Task: estimate the r²SCAN+D3(BJ) result for 4H-SnS<sub>2</sub> (P = 8 GPa).
Answer: calculated band gap E<sub>g</sub> 1.01 eV
Measurements on SnS2 (4-layer polytype, P63mc) at ambient pressure find a band gap of 2.22 eV (optical absorption).

Q: What does DSH give for Ba<sub>2</sub>La<sub>2</sub>O<sub>5</sub> (space group P4/mmm)?
A: The calculated band gap E<sub>g</sub> is 4.39 eV.